Compound & Symmetry & Case & Method & Remark & Ionization potential [eV] & measured \\
\hline
Bi2Te2S & - & Va(Te)^0 in a sheet, 35-atom host supercell & r2SCAN & - & 5.37 & - \\
Al6SbP2As3 & P31m & (10-10) surface, slab thickness = 12.0 Å & PBEsol & - & 5.40 & - \\
PbSnTe2 & P4/mmm & (110) surface, slab thickness = 9.7 Å & PW91 & - & 4.31 & - \\
copper(I) oxide & Pn-3m & (111) surface, slab thickness = 4.9 Å & PBEsol & - & 5.22 & ionisation energy = 5.54 eV (cuprite, simple cubic, (111) face, 300 K, photoemission with 6 eV laser light) \\
LuCuS2 & P3m1 & (11-20) surface, slab thickness = 7.6 Å & PBE+D3(BJ) & - & 4.67 & - \\
WMoS4 & Pmma & sheet, 1 layer & rev-vdW-DF2 & - & 6.03 & - \\
Hf3Se5S & - & Te(S) in a sheet, 1/4 substitution & PBEsol & - & 5.47 & - \\
YVO4 & I41/amd & (110) surface, 5.0 Å film & LDA+U & - & 7.64 & - \\
gamma-GaSe & R3m & sheet, 2 layers & r²SCAN+D3(BJ) & - & 5.69 & GaSe (P-6m2): ionisation energy = 5.4 eV (ultraviolet photoemission in ultrahigh vacuum) \\
Sn2GeSeTe2 & P2_1/m & (010) surface, slab thickness = 8.7 Å & PW91 & - & 4.49 & - \\
beta-indium monoselenide & P6_3/mmc & sheet, layer number N = 1 & r²SCAN+rVV10 & - & 6.30 & - \\
WSSe & P-3m1 & sheet, 2 layers & optB88-vdW & - & 5.75 & - \\
Bi5SbTe9 & - & sheet & PBEsol & - & 5.26 & - \\
magnesium metasilicate & R3c & (11-20) surface, slab thickness = 9.8 Å & PBE & - & 6.49 & - \\
BiSbSTe2 & C2/m & (010) surface, slab thickness = 6.3 Å & LDA & - & 4.88 & - \\
GaAlN2 & P3m1 & (11-20) surface, slab thickness = 9.4 Å & HSE06@PBE & - & 6.65 & - \\
Janus SnSSe & P3m1 & sheet, 1 layer & HSE06@PBE & doubtful & 6.77 & - \\
BSb & F-43m & (110) surface, 7.5 Å film & HSEsol & - & 5.25 & - \\
HfTiSe4 & I4_1/amd & (110) surface, slab thickness = 12.5 Å & LDA & - & 6.06 & - \\
CdPbSSe & R3m & (11-20) surface, slab thickness = 8.2 Å & PBE & - & 4.84 & - \\
Mg5S3Se2 & R3m & (11-20) surface, slab thickness = 4.1 Å & PBE+D3(BJ) & - & 6.11 & - \\
zinc-blende boron arsenide & - & (110) surface, slab thickness = 15.3 Å & HSE06 & - & 5.53 & - \\
Ga2PSb & P3m1 & (11-20) surface, 8.1 Å film & LDA & - & 5.09 & - \\
LuN & Fm-3m & (001) surface, 9.5 Å film & PBE+rVV10L & - & 3.38 & - \\